1. C2InTa [P63mc, #186]: DFT (PBEsol) (remark: doubtful) mean electronic relative permittivity 13.35, long-wavelength refractive index (mean over directions) 3.654
2. GaAlNP [P3m1], +3% uniaxial strain along [0001], other dimensions held: DFT (LDA) energy relative to the unstrained cell 10.39 meV/atom, uniaxial stress, positive in tension 7.426 GPa
3. Fe2MnPt9 [P4/mmm, #123], on the lattice of MnFe2Ni9: DFT (PBE) magnetic moment 0.90 μB per atom
4. Pt3S2Se6Sn, free-standing 2D crystal, +1.6% uniaxial strain along a shortest lattice vector, other dimensions held: DFT (PBE) energy relative to the unstrained cell 2.308 meV/atom, uniaxial stress, positive in tension 1.178 N/m
5. β-silicon carbide: DFT (r2SCAN) calculated smallest direct gap 5.048 eV; vs observed: smallest direct gap = 6.0 eV (cubic, 300 K)
6. Ge [P43212], +1.2% uniaxial strain along [110]: DFT (PBE) volume 21.7 Å³ per atom; vs observed: unstrained Ge (P43212): volume = 20.45 Å³/atom (diffraction)
7. Co2NiPtSi4 [Pm, #6]: GFN1-xTB (tight binding) (remark: doubtful: it relaxed to a cell whose proportions differ from the given one's by over 8%) shear modulus (Hill average) 56.73 GPa, Young's modulus (Hill average) 150.5 GPa
8. Hf2O8SiZr [Cm, #8], at 10 GPa: GLLB-SC (remark: doubtful) electron effective mass 2.80 electron masses